Computed values

SCAN predicts that Mg2SeTe [R-3m] (at 2 GPa) has a calculated band gap of 1.03 eV.

LDA predicts that tetragonal silicon disulfide [I-42d] (+1.6% equibiaxial strain in (001)) has a calculated band gap of 2.45 eV.

HSE06 gives NiAlGe [F-43m] (+2.4% uniaxial strain along [110], other dimensions held) a calculated band gap of 0.00 eV.

HSE06+D3 predicts that trigonal Zn2SCl2 [P-3m1] has a calculated band gap of 2.62 eV.

DD-RSH-CAM predicts that orthorhombic ordered K0.5Rb1.5PdH2 [Amm2] (-0.8% [010] uniaxial strain) has a calculated band gap of 2.30 eV.

PBEsol gives Lu2Mg [P63/mmc] a calculated band gap of 0.00 eV.

r2SCANh predicts that zincblende cadmium sulfide [F-43m] (applied [110]–[001] shear of +4.5%) has a calculated band gap of 2.01 eV. In the lab, unstrained CdS (sphalerite, F-43m) shows a band gap of 2.42 eV (298 K).

HSE06 predicts that VNi [P21/m] has a calculated band gap of 0.00 eV.

r²SCAN predicts that trigonal ordered Ba0.5Sr0.5CaOTe [P3m1] (+3.6% equibiaxial strain in (0001)) has a calculated band gap of 2.80 eV.

HSE06 gives trigonal NbTi5C3 [P31m] a calculated band gap of 0.00 eV.

r²SCAN gives rhombohedral ordered HgS0.4Se0.6 [R3m] a calculated band gap of 0.00 eV.

HSE06 gives orthorhombic barium indate (+1.2% [100] uniaxial strain) a calculated band gap of 2.14 eV. Measurements on Ba2In2O5 (Ima2) find an optical gap of 2.94 eV (at an unstated temperature, by diffuse reflectance spectroscopy, on a polycrystal).